Lu1 Mg1 (P6̄m2), (112̄0)-oriented surface, 9.8 Å slab | PET-MAD-S 1.6 (machine-learned potential) | surface energy per unit area: 1.02 J/m^2
Ge1 Si3 Ti1 V1 (C2), (100)-oriented surface, 6.2 Å slab | PET-MAD-S 1.6 (machine-learned potential) | surface energy per unit area: 1.92 J/m^2
Bi1 Ge2 Sb1 Te5 (Cm), (010)-oriented surface, 6.1 Å slab | DFT-LDA | E_vac − E_VBM: 4.68 eV
Ge2 Hf1 Ni1 (Pmn2₁), (100)-oriented surface, 7.8 Å slab | GGA-PBE | DOS within ~0.2 eV of EF: 0.536 states/eV per atom
B2 HfRu, (110)-oriented surface, 11.3 Å slab | WC | WF: 4.46 eV
dithallium oxide (R3̄m), freestanding sheet, 3-layer stack | rev-vdW-DF2 | E_vac − E_VBM: 4.91 eV
low cristobalite (silicon(IV) oxide), (001)-oriented surface, 10.7 Å slab | GGA-PBE | calculated Eg: 3.64 eV; vs experimental value: bulk SiO2 (phase not stated): band gap = 9.0 eV (indirect)
Ga1 In2 P3 (P3m1), +0.5% biaxial strain in the (0001) plane ({111} of the parent cubic lattice) | GGA-PBEsol | lattice constant a: 4.073 Å | lattice constant c: 9.914 Å
MnGa, (101) film, about 9 Å thick ({111} on the underlying cubic axes), with Hg for the outermost Ga | GGA-PBE | DOS within ~0.2 eV of EF: 0.777 states/eV per atom | spin polarization P close to the Fermi level: -38.98 % | maximum local spin moment: 3.293 μ_B
La1 O1 S1 (Cmce), (110)-oriented surface, 13.4 Å slab | r²SCAN | EA: 1.60 eV
ordered Mg₀.₂Cd₀.₈Se (R3m), (112̄0)-oriented surface, 6.5 Å slab | PBEsol+D3 (remark: doubtful: it includes the strain energy of another functional's geometry) | surface energy per unit area: 0.59 J/m^2
indium mononitride, (112̄0)-oriented surface, 10.6 Å slab | HSE | calculated minimum direct band gap: 1.206 eV; vs experimental value: bulk InN (P63mc): band gap = 0.7 eV (photoluminescence)